monoclinic Ti2CuAl (P21/m, #11)
functional: EAM (force field)
remark: doubtful: it relaxed to a cell whose proportions differ from the given one's by over 8%
minimum optical phonon frequency ω_min at the Γ point (imaginary modes negative): 109.0 1/cm

CrTi2HfN4 (R3m), at 4 GPa
functional: r2SCAN
cell volume per atom: 9.8 Å3/atom

hexagonal Fe2GaC (P-6m2, #187)
functional: SOGGA
average DOS within approximately ±0.4 eV of the Fermi level: 0.679 states/eV per atom
maximum local spin moment: 1.276 μB

monoclinic Ba2Bi2O5 (P21/c, #14)
functional: r2SCAN
CBM effective mass: 0.59 m₀

C15 ZrCo2, (001) biaxial strain, ε = +1%
functional: MACE-MPA-0 (machine-learned potential)
remark: without LO-TO splitting
highest optical phonon frequency at Γ: 274 1/cm

monoclinic Fe4ZnGa (C2/m, #12), ↑↑↓
functional: r2SCAN
magnetization M: 0.61 Bohr magnetons per atom

cubic Zr4Ir7Ge6 (Im-3m, #229)
functional: PET-OMat-S (machine-learned potential)
E_f: -0.76 eV/atom

hexagonal TaNbCo4 (P-6m2, #187)
functional: HSE06
remark: doubtful: it includes the strain energy of another functional's geometry
E_f: -0.08 eV/atom

V4Mo3Ir (P4/mmm)
functional: LDA
cell volume per atom: 13.6 Å3/atom

KCdFBrCl (P1)
functional: PET-MAD-S 1.6 (machine-learned potential)
bulk modulus B0: 15 GPa

Ba2SrZr2PbO9 (P-3m1)
functional: SCAN
hole effective mass (harmonic mean over directions): 1.257 m₀

rhombohedral Be2BO3H (R-3c, #167), (0001) biaxial strain, ε = +1.5%
functional: r2SCAN+rVV10
hole effective mass (harmonic mean over directions): 1.485 m₀
E_strain: 5.161 meV per atom
average in-plane stress (tensile positive): 6.064 GPa

cubic Cr7Ge (Pm-3, #200)
functional: TM
cell volume per atom: 11.5 Å3/atom

tetragonal AgH4WNS4 (I-4, #82)
functional: DD-RSH-CAM
computed direct band gap: 3.399 eV
median optical transition energy E_med: 6.739 eV

monoclinic Ba3Zn2Sn4 (C2/m, #12)
functional: optB88-vdW
average DOS within approximately ±0.2 eV of the Fermi level: 0.256 states/eV per atom

SO2 (Aea2), -2% uniaxial strain along [010]
functional: rev-vdW-DF2
cell volume per atom: 17.1 Å3/atom
experiment: unstrained SO2 (Aea2): volume = 18.45 Å³/atom (143 K, diffraction)